First-principles data

Crystal & Space group & System & Theory & Remark & Result & experiment \\
\hline
Rh7Al & Fm-3m & - & PBEsol & - & polycrystalline Poisson's ratio ν (Hill average) 0.265; speed of sound (longitudinal, polycrystalline) 6.440 km s⁻¹; polycrystalline transverse sound velocity 3.640 km s⁻¹; θ_D from elastic constants 506.7 K & - \\
rocksalt potassium chloride & - & - & r2SCAN & - & polycrystalline Poisson's ratio ν (Hill average) 0.271; speed of sound (longitudinal, polycrystalline) 4.107 km s⁻¹; polycrystalline transverse sound velocity 2.302 km s⁻¹; θ_D from elastic constants 242.5 K & Poisson's ratio 0.273 (rock salt, single crystal, 298 K, Hill average of single-crystal elastic constants, ultrasonic pulse), longitudinal speed of sound 4.09 km/s, transverse speed of sound 2.19 km/s (isotropic average), Debye temperature 230 K (low-temperature value) \\
AgTlGeF6 & F-43m & - & PBEsol & - & polycrystalline Poisson's ratio ν (Hill average) 0.423; speed of sound (longitudinal, polycrystalline) 3.223 km s⁻¹; polycrystalline transverse sound velocity 1.180 km s⁻¹; θ_D from elastic constants 155.8 K & - \\
Cu2Al & I4/mmm & on the lattice of Ni2Al & r2SCAN & doubtful & polycrystalline Poisson's ratio ν (Hill average) 0.372; speed of sound (longitudinal, polycrystalline) 5.974 km s⁻¹ & - \\
PtCo & P4/nmm, #129 & - & PBEsol & - & polycrystalline Poisson's ratio ν (Hill average) 0.306; speed of sound (longitudinal, polycrystalline) 5.006 km s⁻¹; polycrystalline transverse sound velocity 2.645 km s⁻¹; θ_D from elastic constants 375.6 K & - \\
ZrCaN2O8 & P-3, #147 & - & r2SCAN & doubtful: two programs disagree under PBEsol & polycrystalline Poisson's ratio ν (Hill average) 0.278; polycrystalline transverse sound velocity 3.051 km s⁻¹; θ_D from elastic constants 455.6 K & - \\
rocksalt scandium antimonide & Fm-3m, #225 & - & r2SCAN & - & polycrystalline Poisson's ratio ν (Hill average) 0.257; speed of sound (longitudinal, polycrystalline) 4.795 km s⁻¹; polycrystalline transverse sound velocity 2.742 km s⁻¹; θ_D from elastic constants 308.4 K & - \\
TlHg2La & Fm-3m, #225 & - & r2SCAN & - & polycrystalline Poisson's ratio ν (Hill average) 0.407; speed of sound (longitudinal, polycrystalline) 2.461 km s⁻¹; polycrystalline transverse sound velocity 0.977 km s⁻¹; θ_D from elastic constants 110.1 K & - \\
BiLiCs2Cl6 & Fm-3m, #225 & on the lattice of Cs2LiInCl6 & PBEsol & - & polycrystalline Poisson's ratio ν (Hill average) 0.293; speed of sound (longitudinal, polycrystalline) 3.656 km s⁻¹; polycrystalline transverse sound velocity 1.978 km s⁻¹; θ_D from elastic constants 220.0 K & - \\
Y2Zr2S7 & Fd-3m & - & r2SCAN & - & polycrystalline Poisson's ratio ν (Hill average) 0.335; speed of sound (longitudinal, polycrystalline) 5.758 km s⁻¹; polycrystalline transverse sound velocity 2.870 km s⁻¹; θ_D from elastic constants 334.6 K & - \\
Co2V & Immm, #71 & on the lattice of VPt2 & r2SCAN & doubtful & polycrystalline Poisson's ratio ν (Hill average) 0.054; speed of sound (longitudinal, polycrystalline) 4.154 km s⁻¹; polycrystalline transverse sound velocity 2.852 km s⁻¹; θ_D from elastic constants 380.0 K & - \\
CsAsCl6 & F-43m & on the lattice of CsVCl6 & r2SCAN & - & polycrystalline Poisson's ratio ν (Hill average) 0.334; speed of sound (longitudinal, polycrystalline) 2.116 km s⁻¹; polycrystalline transverse sound velocity 1.056 km s⁻¹; θ_D from elastic constants 110.0 K & - \\
MnFePdNi & P2/m & - & r2SCAN & not the ground state & polycrystalline Poisson's ratio ν (Hill average) 0.323; speed of sound (longitudinal, polycrystalline) 5.237 km s⁻¹; polycrystalline transverse sound velocity 2.680 km s⁻¹; θ_D from elastic constants 377.7 K & - \\
Ta2CaKO6 & Fm-3m, #225 & - & PBEsol & - & polycrystalline Poisson's ratio ν (Hill average) 0.283; speed of sound (longitudinal, polycrystalline) 6.986 km s⁻¹; polycrystalline transverse sound velocity 3.845 km s⁻¹; θ_D from elastic constants 547.2 K & - \\
TaZrK2O6 & Fm-3m, #225 & - & N12 & - & polycrystalline Poisson's ratio ν (Hill average) 0.259; speed of sound (longitudinal, polycrystalline) 7.314 km s⁻¹; polycrystalline transverse sound velocity 4.170 km s⁻¹; θ_D from elastic constants 580.9 K & - \\
BaSiF6 (barium hexafluorosilicate) & Fm-3m, #225 & - & PBEsol & - & polycrystalline Poisson's ratio ν (Hill average) 0.342 & - \\
TaBaO3 & Pm-3m, #221 & - & r2SCAN & - & polycrystalline Poisson's ratio ν (Hill average) 0.279; speed of sound (longitudinal, polycrystalline) 6.120 km s⁻¹; polycrystalline transverse sound velocity 3.389 km s⁻¹; θ_D from elastic constants 469.3 K & - \\
InRu2Nb & Fm-3m, #225 & - & vdW-DF-cx & - & polycrystalline Poisson's ratio ν (Hill average) 0.301; speed of sound (longitudinal, polycrystalline) 5.880 km s⁻¹; polycrystalline transverse sound velocity 3.139 km s⁻¹; θ_D from elastic constants 415.3 K & - \\
L12 AgCu3 & Pm-3m & - & PBEsol & - & polycrystalline Poisson's ratio ν (Hill average) 0.349; speed of sound (longitudinal, polycrystalline) 4.725 km s⁻¹; polycrystalline transverse sound velocity 2.273 km s⁻¹; θ_D from elastic constants 325.1 K & - \\
ordered Ba0.25Ca0.75O & Pm-3m, #221 & on the lattice of SrCa3O4 & WC & - & polycrystalline Poisson's ratio ν (Hill average) 0.291; speed of sound (longitudinal, polycrystalline) 7.259 km s⁻¹; polycrystalline transverse sound velocity 3.938 km s⁻¹; θ_D from elastic constants 536.2 K & - \\
VSnS2Se2 & P-3m1, #164 & - & LDA & - & polycrystalline Poisson's ratio ν (Hill average) 0.221 & - \\
TlSrO3 & Pm-3m, #221 & - & PBEsol & - & polycrystalline Poisson's ratio ν (Hill average) 0.315; speed of sound (longitudinal, polycrystalline) 4.838 km s⁻¹; polycrystalline transverse sound velocity 2.516 km s⁻¹; θ_D from elastic constants 339.9 K & - \\
Zr6GeSb & Pm-3 & - & PBEsol & - & polycrystalline Poisson's ratio ν (Hill average) 0.324; speed of sound (longitudinal, polycrystalline) 4.851 km s⁻¹; polycrystalline transverse sound velocity 2.475 km s⁻¹; θ_D from elastic constants 301.3 K & - \\
MoV4Ti & F-43m, #216 & - & PBEsol & - & polycrystalline Poisson's ratio ν (Hill average) 0.417; speed of sound (longitudinal, polycrystalline) 5.954 km s⁻¹; polycrystalline transverse sound velocity 2.250 km s⁻¹; θ_D from elastic constants 315.1 K & - \\
MoTa & Fd-3m, #227 & on the lattice of WMo & PBEsol & - & polycrystalline Poisson's ratio ν (Hill average) 0.354; speed of sound (longitudinal, polycrystalline) 5.373 km s⁻¹; polycrystalline transverse sound velocity 2.555 km s⁻¹; θ_D from elastic constants 343.1 K & - \\
LuCu6S8 & Fm-3m & - & r2SCAN & - & polycrystalline Poisson's ratio ν (Hill average) 0.389; speed of sound (longitudinal, polycrystalline) 4.814 km s⁻¹; polycrystalline transverse sound velocity 2.049 km s⁻¹; θ_D from elastic constants 245.1 K & - \\
Ni2Nb & Fd-3m, #227 & - & PBEsol & - & polycrystalline Poisson's ratio ν (Hill average) 0.315; speed of sound (longitudinal, polycrystalline) 6.248 km s⁻¹; polycrystalline transverse sound velocity 3.246 km s⁻¹; θ_D from elastic constants 465.9 K & - \\
inverse Heusler CoFe2Ge & - & - & PBEsol & - & polycrystalline Poisson's ratio ν (Hill average) 0.329; speed of sound (longitudinal, polycrystalline) 6.147 km s⁻¹; polycrystalline transverse sound velocity 3.100 km s⁻¹; θ_D from elastic constants 463.0 K & - \\
GaAl3Ni4Mn4Nb4 & P-43m, #215 & - & PBEsol & - & polycrystalline Poisson's ratio ν (Hill average) 0.371; speed of sound (longitudinal, polycrystalline) 6.033 km s⁻¹; polycrystalline transverse sound velocity 2.734 km s⁻¹; θ_D from elastic constants 390.6 K & - \\
AlZn7 & Fm-3m, #225 & - & SG4 & - & polycrystalline Poisson's ratio ν (Hill average) 0.339; speed of sound (longitudinal, polycrystalline) 4.321 km s⁻¹; polycrystalline transverse sound velocity 2.134 km s⁻¹; θ_D from elastic constants 292.4 K & - \\
RuNbLiGe & F-43m, #216 & on the lattice of LiNbRuSi & GAM & - & polycrystalline Poisson's ratio ν (Hill average) 0.289; speed of sound (longitudinal, polycrystalline) 6.448 km s⁻¹; polycrystalline transverse sound velocity 3.512 km s⁻¹; θ_D from elastic constants 493.4 K & - \\
La6C2BiSb & Fm-3m & - & HSE03 & - & polycrystalline Poisson's ratio ν (Hill average) 0.234; speed of sound (longitudinal, polycrystalline) 4.181 km s⁻¹; polycrystalline transverse sound velocity 2.463 km s⁻¹; θ_D from elastic constants 267.2 K & - \\